DFT results

Crystal & Space group & Case & Method & Result & observed \\
\hline
Ta$_2$V & P$\bar{3}$m1 & - & DFT-r2SCAN & crystal density 13.77 g/cm3; mean nearest-neighbor separation 2.746 angstrom; unit cell dimension a 4.509 angstrom; c-axis length 2.827 angstrom; average of the 8 shortest interatomic distances from the Ta site 2.793 angstrom & - \\
Hg$_2$Mg$_2$SSe$_3$ & P3m1 & - & DFT-HSE06 & crystal density 5.523 g/cm3; mean nearest-neighbor separation 2.567 angstrom; unit cell dimension a 4.256 angstrom; c-axis length 13.78 angstrom; average of the 4 shortest interatomic distances from the Hg site 2.630 angstrom & - \\
Ir$_2$Si & P$\bar{6}$2m & - & DFT-r2SCAN & crystal density 16.43 g/cm3; mean nearest-neighbor separation 2.355 angstrom; unit cell dimension a 6.177 angstrom; c-axis length 3.786 angstrom; average first-shell bond length around the Ir site 2.724 angstrom & Ir2Si (Pnma): density = 17.066 g/cm³ (X-ray) \\
BBe$_2$F$_2$O$_3$Rb & R32 & - & DFT-PBEsol & crystal density 2.940 g/cm3; mean nearest-neighbor separation 1.609 angstrom; unit cell dimension a 4.448 angstrom; c-axis length 19.81 angstrom; average of the 6 shortest interatomic distances from the Rb site 2.835 angstrom & a = 4.434, c = 19.758 Å (R32, single crystal, X-ray diffraction) \\
Ag$_2$As$_2$Cs$_3$K & Pm & - & DFT-r2SCAN & crystal density 4.710 g/cm3; mean nearest-neighbor separation 3.105 angstrom; unit cell dimension a 6.620 angstrom; cell parameter along the b axis 6.330 angstrom; c-axis length 7.056 angstrom; cell angle beta (conventional cell) 106.7 deg & - \\
WMo2Cr & F-43m & -0.75% biaxial strain in the (001) plane & DFT-r2SCAN & crystal density 12.21 g/cm3; mean nearest-neighbor separation 2.663 angstrom; shortest Mo nearest-neighbour distance 2.663 angstrom; d$_{max}$ from Mo to its first coordination shell 2.663 angstrom; (001) out-of-plane strain 0.487 % & - \\
Br$_4$ClIZr$_2$ & Pm & - & r2SCAN+D3(BJ) & crystal density 4.268 g/cm3; mean nearest-neighbor separation 2.674 angstrom; unit cell dimension a 6.769 angstrom; cell parameter along the b axis 6.274 angstrom; c-axis length 6.870 angstrom; cell angle beta (conventional cell) 117.6 deg & - \\
MoNb$_2$S$_6$ & R$\bar{3}$ & - & rVV10 & crystal density 4.528 g/cm3; mean nearest-neighbor separation 2.478 angstrom; unit cell dimension a 5.819 angstrom; c-axis length 17.79 angstrom; average of the 6 shortest interatomic distances from the Nb site 2.493 angstrom & - \\
Mg$_2$O$_7$V$_2$ & C2/m & - & DFT-r2SCAN & crystal density 3.290 g/cm3; mean nearest-neighbor separation 1.774 angstrom; unit cell dimension a 6.379 angstrom; cell parameter along the b axis 8.611 angstrom; c-axis length 4.940 angstrom; cell angle beta (conventional cell) 102.5 deg & Mg2O7V2 (triclinic, P-1): density = 3.1 g/cm³ \\
O$_8$Sr$_2$Zr$_3$ & C2/m & - & DFT-HSE06 & crystal density 4.808 g/cm3; mean nearest-neighbor separation 2.133 angstrom; unit cell dimension a 11.85 angstrom; cell parameter along the b axis 6.561 angstrom; c-axis length 5.481 angstrom; cell angle beta (conventional cell) 110.8 deg & - \\
AlCMoTa & P6$_3$mc & - & DFT-r2SCAN & crystal density 9.528 g/cm3; mean nearest-neighbor separation 2.292 angstrom; unit cell dimension a 3.056 angstrom; c-axis length 13.62 angstrom; average of the 3 shortest interatomic distances from the Mo site 2.117 angstrom & - \\
Ta$_3$Zn$_2$Zr & Fmm2 & - & DFT-r2SCAN & crystal density 12.28 g/cm3; mean nearest-neighbor separation 2.658 angstrom; unit cell dimension a 5.053 angstrom; cell parameter along the b axis 9.071 angstrom; c-axis length 9.027 angstrom; average of the 10 shortest interatomic distances from the Zn site 2.693 angstrom & - \\
BaO$_3$Sn & R$\bar{3}$ & - & DFT-r2SCAN & crystal density 6.240 g/cm3; mean nearest-neighbor separation 2.175 angstrom; unit cell dimension a 5.690 angstrom; c-axis length 17.31 angstrom; average of the 6 shortest interatomic distances from the Sn site 2.098 angstrom & BaO3Sn (cubic perovskite, Pm-3m): density = 7.23 g/cm³ (calculated from measured lattice constant) \\
Ni$_2$Si$_2$Yb & I4/mmm & under biaxial strain of +1.5% in the (100) plane & DFT-r2SCAN & crystal density 7.713 g/cm3; mean nearest-neighbor separation 2.430 angstrom; d$_{max}$ from Yb to its first coordination shell 3.149 angstrom & - \\
CuGaSe$_2$ & P4$_2$/m & - & DFT-r2SCAN & crystal density 4.395 g/cm3; mean nearest-neighbor separation 2.308 angstrom; unit cell dimension a 5.906 angstrom; c-axis length 6.309 angstrom; average of the 2 shortest interatomic distances from the Cu site 2.261 angstrom & CuGaSe2 (chalcopyrite, I-42d): density = 5.57 g/cm³ (X-ray density, X-ray diffraction) \\
half-Heusler GeHfPt & F$\bar{4}$3m & uniaxially strained by +3.6% along [001] & DFT-r2SCAN & crystal density 12.70 g/cm3; mean nearest-neighbor separation 2.668 angstrom; shortest Pt nearest-neighbour distance 2.668 angstrom; d$_{max}$ from Pt to its first coordination shell 2.668 angstrom; ⟨ε$_⊥$⟩ -1.280 % & - \\
Li2MgC2O6 & R-3m & - & DFT-HSE06 & crystal density 2.367 g/cm3; mean nearest-neighbor separation 1.500 angstrom; unit cell dimension a 4.888 angstrom; c-axis length 16.09 angstrom; average of the 16 shortest interatomic distances from the Li site 2.707 angstrom & - \\
F$_3$P & Ama2 & at 0.5 GPa & r2SCAN+D3(BJ) & crystal density 2.257 g/cm3; mean nearest-neighbor separation 1.581 angstrom; shortest P nearest-neighbour distance 1.580 angstrom; d$_{max}$ from P to its first coordination shell 1.584 angstrom & - \\
C$_2$N$_2$VW$_3$ & R$\bar{3}$m & - & DFT-r2SCAN & crystal density 13.70 g/cm3; mean nearest-neighbor separation 2.127 angstrom; unit cell dimension a 3.036 angstrom; c-axis length 29.80 angstrom; average of the 6 shortest interatomic distances from the W site 2.170 angstrom & - \\
LaNi2PC & Cmcm & - & DFT-r2SCAN & crystal density 7.033 g/cm3; mean nearest-neighbor separation 2.110 angstrom; unit cell dimension a 3.828 angstrom; cell parameter along the b axis 10.82 angstrom; c-axis length 6.824 angstrom; average of the 2 shortest interatomic distances from the C site 1.873 angstrom & - \\
As$_6$Ga$_5$In & P31m & - & DFT-r2SCAN & crystal density 5.348 g/cm3; mean nearest-neighbor separation 2.466 angstrom; unit cell dimension a 7.007 angstrom; c-axis length 6.666 angstrom; mean interatomic distance between indium and its 4 nearest neighbouring atoms 2.621 angstrom; mean interatomic distance between gallium and its 4 nearest neighbouring atoms 2.460 angstrom & - \\
TaIrGe & F-43m & - & DFT-r2SCAN & crystal density 13.79 g/cm3; mean nearest-neighbor separation 2.593 angstrom; unit cell dimension a 5.987 angstrom; average of the 4 shortest interatomic distances from the Ge site 2.593 angstrom & a = 5.966 Å (cubic half-Heusler (LiAlSi-type), powder XRD) \\
Cu4InAu3Sn4 & I-42m & - & DFT-r2SCAN & crystal density 10.16 g/cm3; mean nearest-neighbor separation 2.663 angstrom; unit cell dimension a 6.063 angstrom; c-axis length 12.76 angstrom; mean interatomic distance between indium and its 4 nearest neighbouring atoms 2.695 angstrom; mean interatomic distance between gold and its 4 nearest neighbouring atoms 2.664 angstrom & - \\
GeSSe$_2$Sn$_2$ & Cm & - & DFT-PBEsol & crystal density 5.758 g/cm3; mean nearest-neighbor separation 2.726 angstrom; unit cell dimension a 21.15 angstrom; cell parameter along the b axis 4.059 angstrom; c-axis length 7.123 angstrom; cell angle beta (conventional cell) 109.3 deg & - \\
Ti4Mo4C3N & I4mm & - & DFT-r2SCAN & crystal density 7.039 g/cm3; mean nearest-neighbor separation 2.050 angstrom; unit cell dimension a 4.428 angstrom; c-axis length 15.04 angstrom; average first-shell bond length around the Mo site 2.054 angstrom & - \\
As$_2$CsH$_4$Rb & Pm & - & DFT-r2SCAN & crystal density 2.897 g/cm3; mean nearest-neighbor separation 1.918 angstrom; unit cell dimension a 5.901 angstrom; cell parameter along the b axis 4.748 angstrom; c-axis length 7.616 angstrom; cell angle beta (conventional cell) 90.14 deg & - \\
AgCu$_5$ & Cmmm & - & DFT-r2SCAN & crystal density 9.467 g/cm3; mean nearest-neighbor separation 2.540 angstrom; unit cell dimension a 3.675 angstrom; cell parameter along the b axis 10.99 angstrom; c-axis length 3.697 angstrom; average of the 12 shortest interatomic distances from the Ag site 2.631 angstrom & - \\
BaV2As2O11 & R-3m & - & DFT-HSE06 & crystal density 4.154 g/cm3; mean nearest-neighbor separation 1.778 angstrom; unit cell dimension a 5.265 angstrom; c-axis length 28.23 angstrom; average of the 6 shortest interatomic distances from the V site 1.846 angstrom & - \\
CdN$_2$Ta & P4/mmm & - & DFT-r2SCAN & crystal density 11.41 g/cm3; mean nearest-neighbor separation 2.265 angstrom; unit cell dimension a 3.212 angstrom; c-axis length 4.530 angstrom; average of the 6 shortest interatomic distances from the Cd site 2.269 angstrom & - \\
Au$_2$Cl$_6$CsRh & R$\bar{3}$ & - & DFT-r2SCAN & crystal density 4.608 g/cm3; mean nearest-neighbor separation 2.486 angstrom; unit cell dimension a 6.747 angstrom; c-axis length 23.11 angstrom; average of the 6 shortest interatomic distances from the Au site 2.973 angstrom & - \\
S$_2$Sn & Pnnm & - & DFT-HSE06 & crystal density 3.808 g/cm3; mean nearest-neighbor separation 2.344 angstrom; unit cell dimension a 5.312 angstrom; cell parameter along the b axis 6.982 angstrom; c-axis length 4.299 angstrom; average of the 6 shortest interatomic distances from the Sn site 2.930 angstrom & S2Sn (P-3m1): density = 4.5 g/cm³ (288 to 298 K) \\
Br$_5$Fr$_4$IK$_2$ & Cm & - & DFT-r2SCAN & crystal density 4.331 g/cm3; mean nearest-neighbor separation 3.554 angstrom; unit cell dimension a 26.99 angstrom; cell parameter along the b axis 5.093 angstrom; c-axis length 8.833 angstrom; cell angle beta (conventional cell) 109.1 deg & - \\